Simulation summary

* trigonal HfTiVN<sub>3</sub> in P3m1, no. 156: PET-OMAD-S (machine-learned potential) lowest optical phonon frequency at Γ (imaginary shown as negative) 129.2 1/cm
* monoclinic Pb<sub>3</sub>Sn<sub>2</sub>TiO<sub>9</sub> in Pm, no. 6, -0.8% biaxial strain in the (001) plane: AM05 electron effective mass m* 0.41 m₀
* layered LiNbO<sub>2</sub>, +2% biaxial strain in the (11-20) plane: DFT-PBEsol lattice constant a 2.930 Å, unit-cell parameter c 10.60 Å, crystal density 5.635 g/cm³, mean nearest-neighbour (NN) spacing 2.125 Å, minimum first-shell distance around O 2.124 Å, longest O–X distance (X = first-shell neighbor) 2.182 Å [experiment: unstrained LiNbO2 (hexagonal, P63/mmc): a = 2.906, c = 10.447 Å (X-ray powder diffraction)]
* orthorhombic HfZr<sub>3</sub>Si<sub>4</sub> in Pmm2, no. 25: DFT-PBE crystal density 6.443 g/cm³, mean nearest-neighbour (NN) spacing 2.724 Å, lattice constant a 3.920 Å, b 7.547 Å, unit-cell parameter c 4.917 Å, mean distance between the zirconium site and the 12 closest atoms 2.993 Å
* Y3NiGe2 in Pnma: DFT-PBE max. atomic spin moment m<sub>s</sub> 0.060 Bohr magnetons
* willemite-II Si3N4 in I-43d, at 6 GPa: GFN1-xTB (tight binding) cell volume per atom 10.2 A^3/atom [experiment: Si3N4 (P63/m) at ambient pressure: volume 10.39 Å³/atom (200 K, diffraction)]
* monoclinic GeSi<sub>3</sub> in Pm, no. 6, -3% biaxial strain in the (001) plane: Tersoff (force field) cell volume per atom 19.7 A^3/atom
* cubic K<sub>2</sub>WCl<sub>6</sub> in Fm-3m, no. 225, +0.5% biaxial strain in the (001) plane: SevenNet-0 (machine-learned potential) strain energy per atom 0.061 meV/atom, mean in-plane stress σ<sub>∥</sub> (positive = tensile) 0.068 GPa
* tetragonal Ba<sub>2</sub>SrHf<sub>3</sub>O<sub>9</sub> in P4/mmm, no. 123: revPBE (remark: doubtful) directionally averaged hole effective mass (harmonic mean) 1.289 m₀
* tetragonal Sr<sub>2</sub>H<sub>2</sub>ClBr in P4mm, no. 99: AM05 electron effective mass m* 0.55 m₀
* trigonal AlGa<sub>3</sub>N<sub>4</sub> in P3m1, no. 156, -2.25% uniaxial strain along [11-20]: DFT-PBEsol directionally averaged hole effective mass (harmonic mean) 0.507 m₀, strain energy per atom 5.391 meV/atom, uniaxial normal stress (compression negative) -6.928 GPa
* ScInGeSiO7 in P1: DFT-PBEsol cell volume per atom 12.2 A^3/atom
* hexagonal CdAl<sub>2</sub>SnO<sub>6</sub> in P-6m2, no. 187: DFT (LDA) DOS within ~0.2 eV of E<sub>F</sub> 0.106 states/eV per atom
* trigonal Se in P3<sub>1</sub>21, no. 152, +3% shear strain between [11-20] and [1-100]: PET-OMat-S+D3(BJ) (machine-learned potential) strain energy per atom 0.829 meV/atom, tangential stress 0.354 GPa
* orthorhombic FeCoPtNi in Pmmm, no. 47, -1.6% uniaxial strain along [001]: PET-OMat-S (machine-learned potential) strain energy per atom 1.872 meV/atom, uniaxial normal stress (compression negative) -2.996 GPa
* stishovite (SiO<sub>2</sub>), at 4 GPa: DFT-PBE cell volume per atom 8.0 A^3/atom [experiment: SiO2 (P42/mnm) at ambient pressure: volume 7.77 Å³/atom (diffraction)]
* orthorhombic CoSnH<sub>3</sub> in Cmcm, no. 63, +1.5% uniaxial strain along [001]: DFT (LDA) cell volume per atom 9.5 A^3/atom
* rock-salt HfN in Fm-3m, no. 225: SCAN cell volume per atom 11.4 A^3/atom [experiment: volume 11.53 Å³/atom (diffraction)]
* hexagonal Zr<sub>3</sub>Si<sub>3</sub>P<sub>8</sub> in P-6, no. 174: BLYP DOS within ~0.4 eV of E<sub>F</sub> 0.329 states/eV per atom
* WMo3S7Se in P3m1, -1% biaxial strain in the (0001) plane: DFT-PBEsol computed bandgap 0.54 eV
* rhombohedral K<sub>4</sub>CdAs<sub>2</sub> in R-3m, no. 166: PET-MAD-S 1.6+D3(BJ) (machine-learned potential) lowest optical phonon frequency at Γ (imaginary shown as negative) 35.53 1/cm
* monoclinic AlGaNAs in Cm, no. 8: LAK DOS within ~0.2 eV of E<sub>F</sub> 0.091 states/eV per atom
* rock-salt PbSe in Fm-3m, +1% biaxial strain in the (001) plane: GFN1-xTB (tight binding) cell volume per atom 26.5 A^3/atom [experiment: unstrained PbSe (Fm-3m): volume 28.45 Å³/atom (120 K, diffraction)]
* tetragonal CoPt<sub>2</sub>Si<sub>6</sub> in I4/mmm, no. 139: DFT-r2SCAN (remark: doubtful: it includes the strain energy of another functional's geometry) formation energy per atom -0.44 eV per atom
* Cd2SSe in P4/mmm: SevenNet-0 (machine-learned potential) (remark: doubtful: it includes the strain energy of another functional's geometry) formation energy per atom -0.48 eV per atom
* orthorhombic ZrTi<sub>2</sub>VSi<sub>4</sub> in Pmmm, no. 47, +3% shear strain between [100] and [010]: DFT-PBEsol DOS within ~0.2 eV of E<sub>F</sub> 0.572 states/eV per atom, strain energy per atom 3.220 meV/atom, tangential stress 2.342 GPa
* PdBi in P63/mmc: DFT-PBEsol ρλ perpendicular to the c-axis 9.473 10⁻¹⁶ Ω m², c-axis resistivity–mean free path product 10.90 10⁻¹⁶ Ω m²
* geikielite (MgTiO3) in R-3, at 5 GPa: PET-MAD-S 1.6 (machine-learned potential) (remark: without LO-TO splitting) highest Γ-point phonon frequency 716 1/cm [experiment: MgTiO3 (R-3) at ambient pressure: highest zone-centre phonon 714 cm⁻¹ (powder, 293 K, Raman spectroscopy)]
* tetragonal CdHgBr<sub>4</sub> in P-4m2, no. 115, -1% biaxial strain in the (001) plane: PBE+D3(BJ) strain energy per atom 0.438 meV/atom, mean in-plane stress σ<sub>∥</sub> (positive = tensile) -0.187 GPa
* rhombohedral CoCuAl<sub>2</sub> in R3m, no. 160: DFT-PBE DOS within ~0.2 eV of E<sub>F</sub> 0.748 states/eV per atom, ⟨v<sub>F</sub>⟩ 3.190 10⁵ m/s, spin polarisation in the vicinity of the Fermi level -46.77 %, max. atomic spin moment m<sub>s</sub> 1.030 Bohr magnetons
* MoW2N3 in I4/mmm: r²SCAN+SOC computed bandgap 0.00 eV
* La2PbS4 in I-42d, -1.6% biaxial strain in the (110) plane: DFT-PBEsol directionally averaged hole effective mass (harmonic mean) 0.793 m₀, strain energy per atom 4.491 meV/atom, mean in-plane stress σ<sub>∥</sub> (positive = tensile) -1.911 GPa